Computed values

RhCaO6Br [P312] | SevenNet-0 (machine-learned potential) (remark: without LO-TO splitting) | highest zone-center phonon frequency: 585 cm⁻¹
brookite TiO2 [Pbca] | r2SCAN+D3(BJ)-ATM (remark: without LO-TO splitting) | highest zone-center phonon frequency: 866 cm⁻¹ [measured: TiO2 (rutile, P42/mnm): highest zone-centre phonon = 826 cm⁻¹ (Raman-active B2g mode)]
Hg4CdTe5 [I-4m2] | GGA-PBEsol (remark: without LO-TO splitting) | highest zone-center phonon frequency: 146 cm⁻¹ [measured: Hg0.8Cd0.2Te (alloy, F-43m): highest zone-centre phonon = 151.5 cm⁻¹ (film, 300 K, far-infrared reflectivity)]
rock-salt CaO [Fm-3m], -2% biaxial strain in the (110) plane | PET-OMat-S+D3(BJ) (machine-learned potential) (remark: without LO-TO splitting) | highest zone-center phonon frequency: 323 cm⁻¹ [measured: unstrained CaO (Fm-3m): highest zone-centre phonon = 295 cm⁻¹ (infrared dielectric response)]
orthorhombic perovskite InYO3, +0.8% biaxial strain in the (010) plane | r2SCAN+D3(BJ) (remark: without LO-TO splitting) | highest zone-center phonon frequency: 620 cm⁻¹ [measured: unstrained InYO3 (P63cm): highest zone-centre phonon = 611 cm⁻¹ (powder, 295 K, Raman)]
Au4MnHf [C2/m], +4.5% shear strain between [010] and [100] | GGA-PBEsol (remark: without LO-TO splitting) | highest zone-center phonon frequency: 200 cm⁻¹
Ta2S5 [Cmmm] | SevenNet-0 (machine-learned potential) (remark: doubtful: it relaxed to a cell whose proportions differ from the given one's by over 8%; without LO-TO splitting) | highest zone-center phonon frequency: 414 cm⁻¹
PtTa3Hf2 [R-3m], on the lattice of Hf2V3Pt | HSE (remark: without LO-TO splitting) | highest zone-center phonon frequency: 327 cm⁻¹
InB4NP4 [R3m] | PET-MAD-S 1.6 (machine-learned potential) (remark: without LO-TO splitting) | highest zone-center phonon frequency: 918 cm⁻¹
CoAgCuBr4 [I-4], +3% uniaxial strain along [110] | r²SCAN (remark: without LO-TO splitting) | highest zone-center phonon frequency: 235 cm⁻¹
MgGeP2O8 [C2/m], +1% uniaxial strain along [001] | r²SCAN (remark: without LO-TO splitting) | highest zone-center phonon frequency: 1249 cm⁻¹
Ir3Rb2CsS6 [Cm], +1% biaxial strain in the (001) plane | r²SCAN (remark: without LO-TO splitting) | highest zone-center phonon frequency: 359 cm⁻¹
Au2RbCsO4 [Amm2], at 3 GPa | AM05 (remark: without LO-TO splitting) | highest zone-center phonon frequency: 603 cm⁻¹
Bi2SnIn2 [C2/m] | GGA-PBEsol (remark: without LO-TO splitting) | highest zone-center phonon frequency: 109 cm⁻¹
Ca3MgSr2Ba6 [Imm2] | r²SCAN (remark: without LO-TO splitting) | highest zone-center phonon frequency: 122 cm⁻¹
Ga2Al3N5 [I4/mmm], +3.6% shear strain between [110] and [001] | r²SCAN (remark: without LO-TO splitting) | highest zone-center phonon frequency: 800 cm⁻¹
MgNiTh2N4 [Pmm2], +3% shear strain between [001] and [100] | GGA-PBEsol (remark: without LO-TO splitting) | highest zone-center phonon frequency: 611 cm⁻¹
Cu3Ni [Pmmm] | GGA-PBEsol (remark: without LO-TO splitting) | highest zone-center phonon frequency: 277 cm⁻¹
GeSnSSe [Cm] | r²SCAN (remark: doubtful: it relaxed to a cell whose proportions differ from the given one's by over 8%; without LO-TO splitting) | highest zone-center phonon frequency: 292 cm⁻¹
Al2InP3 [Imm2], at 3 GPa | r²SCAN (remark: without LO-TO splitting) | highest zone-center phonon frequency: 465 cm⁻¹
HgZnTe2 [I-42d] | r²SCAN (remark: without LO-TO splitting) | highest zone-center phonon frequency: 178 cm⁻¹
PtSeBr2 [P2_1/m] | r2SCAN+rVV10 (remark: without LO-TO splitting) | highest zone-center phonon frequency: 256 cm⁻¹
Co3TiB [Pm-3m] | r²SCAN (remark: without LO-TO splitting) | highest zone-center phonon frequency: 745 cm⁻¹
B2 MnNi, +0.8% uniaxial strain along [110] | GGA-PBEsol (remark: without LO-TO splitting) | highest zone-center phonon frequency: 260 cm⁻¹
N [C2/c], at 8 GPa | HSE06+D3(BJ) (remark: without LO-TO splitting) | highest zone-center phonon frequency: 2576 cm⁻¹ [measured: N2 (Pa-3) at ambient pressure: highest zone-centre phonon = 2328 cm⁻¹ (Raman)]
Cd2Au3 [I4/mmm], on the lattice of Au3Ag2 | PET-OMAD-S (machine-learned potential) (remark: without LO-TO splitting) | highest zone-center phonon frequency: 162 cm⁻¹
Zn2Ba2As2O [I4/mmm] | r²SCAN (remark: without LO-TO splitting) | highest zone-center phonon frequency: 369 cm⁻¹
CaSrBr2 [R-3m], +3% uniaxial strain along [1-100] | GGA-PBEsol (remark: without LO-TO splitting) | highest zone-center phonon frequency: 156 cm⁻¹
Au2SbAsS4 [P1] | r²SCAN (remark: without LO-TO splitting) | highest zone-center phonon frequency: 412 cm⁻¹
InB4NAs4 [R3m], -2.4% biaxial strain in the (10-10) plane | r²SCAN (remark: without LO-TO splitting) | highest zone-center phonon frequency: 991 cm⁻¹
Ga2Cu2ZrY [P-6m2] | GGA-PBEsol (remark: without LO-TO splitting) | highest zone-center phonon frequency: 236 cm⁻¹
Al3WTi2 [R-3m] | GGA-PBEsol (remark: without LO-TO splitting) | highest zone-center phonon frequency: 557 cm⁻¹